DFT results

Q: What does PBE give for Sr₂ZnMnAs₃ in C2/m?
A: The largest atomic spin magnetic moment is 3.670 μ_B.

Task: estimate the PBE+D3(BJ) result for cristobalite-type BPO₄ in I-4 (uniaxial strain ε = +0.5% along [100]).
Answer: average electron effective mass 1.43 m_0

Q: What does PBEsol give for Li₂BiNbO₆ in P4/m?
A: The elastic stiffness constant C33 is 395.4 GPa, the elastic stiffness constant C44 is 50.06 GPa, the Hill-averaged Poisson ratio is 0.267, the longitudinal wave speed cL in a polycrystal is 6.369 km/s, the S-wave velocity of the polycrystalline material is 3.588 km/s and the ΘD (elastic) is 518.9 K.

Q: What does HSE06 give for SrZrO3 in Pm-3m (at 5 GPa)?
A: The theoretical direct band gap is 5.319 eV.

Task: estimate the PBEsol result for RuIr₃GeSi₃ in R3.
Answer: volume per atom 13.3 A^3/atom

Q: What does MACE-MPA-0 (machine-learned potential) give for CoMnP in P-62m (uniaxial strain ε = +1.5% along [1-100])?
A: The strain energy is 1.783 meV/atom and the applied uniaxial stress (σ > 0 for tension) is 3.382 GPa.

Q: What does PBE give for Ba2FeNbO6 in P4/mmm (remark: not the ground state)?
A: The volume per atom is 13.8 A^3/atom.

Q: What does PBEsol give for Sn2GeSi in R3m?
A: The cell parameter a is 4.279 Å, the lattice constant c is 20.94 Å, the density ρ is 5.074 g/cm^3, the nearest-neighbor distance averaged over all atoms is 2.510 Å, the shortest Si–X distance (X in the first shell) is 2.399 Å and the distance from silicon to the furthest atom in its first coordination sphere is 2.611 Å.

Q: What does PET-MAD-S 1.6 (machine-learned potential) give for Zr₂Nb₂Si₃Ge in Pm?
A: The volume per atom is 16.6 A^3/atom.

Task: estimate the r2SCAN+D4 result for CuSiO₃ in Pmn2₁ (pressurized to 1 GPa).
Answer: volume per atom 11.5 A^3/atom
Measurements on CuSiO3 (R-3) at ambient pressure find a volume of 15.50 Å³/atom (diffraction).

Task: estimate the AM05 result for anatase TiO₂ in I4₁/amd.
Answer: theoretical direct band gap 2.370 eV
In experiments on it, the smallest direct gap is 3.98 eV (anatase, experiment quoted from earlier work).

Q: What does CHGNet 0.3.0 (machine-learned potential) give for AlZr₂NbO₈ in I-4 (under uniaxial strain of -3% in the [001] direction, other dimensions fixed)?
A: The strain energy is 9.253 meV/atom and the applied uniaxial stress (σ > 0 for tension) is -9.010 GPa.

Task: estimate the PBEsol result for a sheet of Pb2SSe (+0.5% biaxial strain in its plane) (remark: doubtful).
Answer: ionisation energy 4.39 eV

Q: What does r²SCAN give for Cu2NiSn in Amm2 (+2.25% uniaxial strain along [100])?
A: The volume per atom is 13.6 A^3/atom.
Experiment gives unstrained Cu2NiSn (Fm-3m) a volume of 13.26 Å³/atom (diffraction).

Q: What does r²SCAN give for CdZnO₂ in P3m1?
A: The theoretical band-gap energy is 0.39 eV.

Task: estimate the GW (G0W0@PBE) result for Sn₂CO₂ in I-4m2 (pressurized to 6 GPa).
Answer: theoretical direct band gap 1.021 eV